Within DFT-r2SCAN, the (110) surface of Cs2RbGaOS2 (P21/c) is found to have a surface formation energy of 0.24 J/m2. Ti4ON4 (I4/m, No. 87) was studied in DFT-PBEsol, where its D_calc equals 4.94 g/cm3, its energy relative to the most stable decomposition products equals 33 meV atom⁻¹ and its total DOS at the Fermi energy equals 0.25 per eV per atom. BiSbTe3 (R3m, No. 160) was studied in DFT-HSE06, where its calculated energy band gap equals 0.64 eV. Within r2SCAN+rVV10, Zr2Te3 (R-3, No. 148) is found to have a ħω_p,a of 3.01 eV, an unscreened plasma frequency along b of 3.01 eV, a plasma frequency for light polarized along c of 0.82 eV and a largest principal value of the plasma frequency tensor of 3.01 eV. Cs2HgSnTe4 (Fddd, No. 70) was studied in r2SCAN+rVV10, where its atomic volume equals 41.9 Å^3/atom. Within optB86b-vdW, Sb2Te5 (R-3m, No. 166) is found to have a magnetic moment of 0.00 μB/atom. Within Boltzmann equation in r2SCAN+U, VO(SO4) (C2, No. 5) (temperature: 300) (remark: without scattering by spins) is found to have a directionally averaged κ_L at 300 K (BTE, r2SCAN+U) of 6.65 W/(m K), a smallest eigenvalue of the κ_lat tensor (r2SCAN+U, T = 300 K) of 2.71 W/(m K) and a maximum-to-minimum directional phonon thermal conductivity ratio at 300 K from r²SCAN+U of 3.4. Zr5C3As2 (R-3m, No. 166) was studied in DFT-r2SCAN, where its ratio of the second-largest to the largest principal plasma energy equals 1, its solar absorptivity of a planar surface equals 51 %, its visible light transmittance of a film 200 nm thick equals 0.00 %, its plasmonic figure of merit −ε′/ε″ at 555 nm equals 0.00, its reflectivity at 555 nm equals 46 % and its variation of reflectance R with polarisation at 555 nm equals 10 points. Cs2AgF4 (Cmce, No. 64) was studied in DFT-r2SCAN (remark: the magnetic order is undecided), where its magnetic moment equals 0.14 μB/atom. Measurements on it find a saturation moment per atom of 0.1286 μB (saturation magnetization). KNaGa2BiSb7 (Pmn2_1, No. 31) was studied in r2SCAN+rVV10, where its formation energy equals -0.24 eV per atom. Bi2Ga2Te5 (P-3m1, No. 164) was studied in rev-vdW-DF2, where its atomic volume equals 33.3 Å^3/atom. Within DFT-r2SCAN, ScAlO3(10-11) surface (P6_3/mmc, No. 194) is found to have a surface formation energy of 1.62 J/m2. Lu3BiMo2O12 (P2/c, No. 13) was studied in r2SCAN+U, where its formation energy equals -2.77 eV per atom. fluorite-type CoSi2(110) surface (Fm-3m, No. 225) (nonmagnetic calculation) was studied in DFT-r2SCAN, where its surface formation energy equals 1.96 J/m2. Ba3Au4Ga4(103) surface (Immm, No. 71) was studied in DFT-r2SCAN, where its work function φ equals 2.59 eV. Within anisotropic Eliashberg theory in r2SCAN, ScNb4C4N (I4/mmm, No. 139) (spin-orbit: if heavy) is found to have a superconducting transition temperature from anisotropic Eliashberg theory in r2SCAN, including any correction for spin-orbit coupling of 14.5 K. NaTaWO6 (P3, No. 143) was studied in r2SCANh, where its calculated minimum direct band gap equals 5.19 eV, its calculated SOC-corrected band gap equals 5.08 eV, its D_calc equals 6.77 g/cm3 and its energy relative to the most stable decomposition products equals 61 meV atom⁻¹. PtTe2 (P-3m1) was studied in DFT-PBEsol, where its electron-phonon resistivity ρ_e-ph at 300 K in the lowest-resistivity direction (SOC included) equals 19.61 μΩ-cm, its anisotropy of the resistivity tensor (largest/smallest eigenvalue) with spin-orbit effects equals 1.22, its Ziman resistivity ρ_e-ph at T = 77 K with spin-orbit coupling (SOC) equals 3.92 μΩ-cm, its temperature coefficient of resistivity (TCR) due to electron-phonon scattering at 300 K, including spin-orbit interaction equals 0.350 % per K, its Drude momentum relaxation time at T = 300 K including spin–orbit interaction equals 11.4 fs and its Drude plasma frequency ω_p from PBEsol with SOC equals 4.54 eV. Within DFT-r2SCAN, CaFeN (P4/mmm, No. 123) (temperature: 300) is found to have a r2SCAN BTE 4ph share of heat-carrying phonon scattering at T = 300 K of 6.5 % and a r2SCAN BTE mean free path Λ_50 at 50% thermal conductivity accumulation at 300 K of 50.7 nm. BiInS2 (P21/m) was studied in optB86b-vdW, where its formation energy equals -0.45 eV per atom. CuMgVO4(OH) (P2_12_12_1, No. 19) (temperature: 300) was studied in Boltzmann equation in r2SCAN, where its r2SCAN average phonon linewidth-to-frequency ratio at 300 K equals 2.3 % and its off-diagonal share of the lattice thermal conductivity at 300 K from r2SCAN Boltzmann transport equals 15.97 %. CaMg2P2 (P-3m1, No. 164) was studied in DFT-r2SCAN, where its magnetic moment equals 0.00 μB/atom. Within DFT-r2SCAN, ErZr2TaRu4(001) surface (P4/mmm, No. 123) is found to have a surface formation energy of 2.34 J/m2. ordered AgGeSbSe2.5S0.5 (P2_1, No. 4) was studied in DFT-r2SCAN, where its atomic volume equals 26.0 Å^3/atom. Within DFT-r2SCAN, Be2B2O5 (C2, No. 5) is found to have a formation energy of -2.65 eV per atom. Ag4SO4 (I-42m, No. 121) was studied in DFT-r2SCAN, where its formation energy equals -0.72 eV per atom. orthorhombic Ca2Si (Pnma) was studied in G0W0 from r2SCAN, where its electron energy at the onset of rapid impact ionization from G0W0 equals 3.3 eV, its onset energy of fast impact ionization for holes (G0W0) equals 2.4 eV, its one-shot GW lifetime of electrons 15 eV above the bottom of the conduction band equals 0.24 fs and its calculated G0W0 band gap used for the impact ionization rates equals 0.90 eV. In experiments on Ca2Si (Pnma), the band gap is 0.9 eV (298 K). rock-salt LaP (Fm-3m) was studied in DFT-HSE06, where its atomic volume equals 27.7 Å^3/atom. In the lab, LaP (Fm-3m) shows a volume of 27.34 Å³/atom (diffraction). Within DFT-HSE06, K2NaSb (F-43m, No. 216) is found to have a calculated energy band gap of 1.44 eV. Within DFT-r2SCAN, Pt3B2(01-12) surface (R-3c, No. 167) is found to have a work function φ of 5.28 eV. LuCl3 (R-3c, No. 167) was studied in r2SCAN0, where its calculated energy band gap equals 7.30 eV. WMoO6 (P-1) was studied in DFT-r2SCAN (remark: without LO-TO splitting), where its maximum zone-center phonon frequency (no LO-TO splitting) equals 1050 1/cm.